| formula | symmetry | case | lab value | functional | remark | result |
|---|---|---|---|---|---|---|
| RbO3Cl | R3m | neutral rubidium monovacancy, 35-atom cell, from the pure elements | - | PBEsol+D3(BJ) | doubtful: it includes the strain energy of another functional's geometry | defect formation energy 5.88 eV |
| (10-10) Ti2CO surface | R-3m | 3.5 Å film | - | MACE-MPA-0 (machine-learned potential) | - | γ_surf 2.30 J m⁻² |
| titanium molybdenum sulfide TiMoS4 | R3m | arsenic substitutional on sulfur (site 2 of 4), 1 in 16 | - | r2SCAN | - | N(E) within ~0.4 eV of EF 0.252 states/eV per atom |
| InFe3O4Cl4 | - | sheet | - | r2SCAN | not the ground state | magnetic moment 1.23 μB/atom |
| tantalum niobium phosphide TaNb3P4 | C2 | - | - | PBE | - | Voigt–Reuss–Hill shear modulus 116.7 GPa; E_Hill 291.1 GPa; highest phonon frequency at q = 0 for the cell used in the calculation 398.6 cm⁻¹; energy relative to the composition-weighted average of NbP and TaP in their I41md forms -1.214 meV atom⁻¹; Poisson's ratio (Voigt–Reuss–Hill average) 0.248; vL (polycrystal) 6.773 km s⁻¹ |
| Ti2N2S | Cmc21 | - | - | PBE | - | compression modulus 42 GPa |
| Mg2SSe | R3m | - | - | PW91 | - | computed minimum vertical band gap 2.864 eV |
| Sn2HfS5Se | Cm | two-dimensional structure, 1 layer | - | vdW-DF-cx | doubtful: it includes the strain energy of another functional's geometry | formation energy from the elements -0.80 eV/atom |
| scandium niobium carbide ScNbC2 | R-3m | - | - | PBE | - | Fermi-level density of states 0.157 states/eV per atom; average electron speed at the Fermi level 5.560 10⁵ m/s; Voigt–Reuss–Hill shear modulus 163.9 GPa; E_Hill 395.7 GPa; elastic constant C11 450.7 GPa; elastic constant C12 112.4 GPa |
| Li2TaNbO6 | R-3 | (11-20) surface, 5.2 Å film | - | PBE0@PBE | - | computed minimum vertical band gap 6.056 eV |
| (0001) hexagonal GeO2 surface | - | 9.6 Å film | - | r2SCAN | - | conduction band minimum below the vacuum level 4.69 eV |
| osmium platinum oxide OsPtO4 | Cmmm | (010) surface, 9.7 Å film | - | PBE | - | N(E) within ~0.2 eV of EF 0.860 states/eV per atom |
| InBP2 | P3m1 | - | - | PBEsol | - | formation energy from the elements 0.14 eV/atom |
| Al5PAs4 | R3m | (11-20) surface, 6.0 Å film | - | PET-OMat-S (machine-learned potential) | - | γ_surf 0.77 J m⁻² |
| (110) intermetallic FeCo2Ni surface | P4/mmm | 3.5 Å film | - | PBEsol | - | N(E) within ~0.2 eV of EF 1.313 states/eV per atom; spin polarization near the Fermi level -75.47 %; largest local spin magnetic moment μ_spin 2.905 μB |
| Si2GeSn | P-4m2 | - | - | HSE06@PBE | - | computed maximum gap around the Fermi energy 0.677 eV; computed HOMO-LUMO gap 0.677 eV |
| (100) Sn2SSe surface | Pmn21 | 4.1 Å film | - | PBE | - | γ_surf 0.20 J m⁻² |
| IrCo2Ag | Pmmm | (110) surface, 4.3 Å film | - | PBEsol | - | avg. NN distance rNN 2.488 Å; film thickness measured between the outermost atomic centers 2.466 Å; min. internuclear distance 2.402 Å |
| vanadium boride VB | Fm-3m | (110) surface, 7.6 Å film | - | PBE | - | electron work function 4.31 eV |
| (100) LiSbTe2 surface | P-421m | 11.0 Å film | - | rev-vdW-DF2 | - | E_vac − E_VBM 5.05 eV |
| calcium tin oxide Ca2SnO4 | Pbam | (010) surface, 9.7 Å film | - | PBEsol | - | E_vac − E_VBM 5.17 eV |
| RbF | Fm-3m | (001) surface, 10.9 Å film | - | HSE06@PBE | - | conduction band minimum below the vacuum level 0.62 eV |
| indium gallium nitride InGa3N4 | P3m1 | - | InGa3N4 (alloy, P63mc): band gap 2.55 eV (film, 105 nm, 295 K, optical transmission) | HSE06 | - | computed maximum gap around the Fermi energy 1.891 eV; computed HOMO-LUMO gap 1.891 eV |
| AlCr3O4Cl4 | Amm2 | - | - | rev-vdW-DF2 | - | magnetic moment 0.75 μB/atom |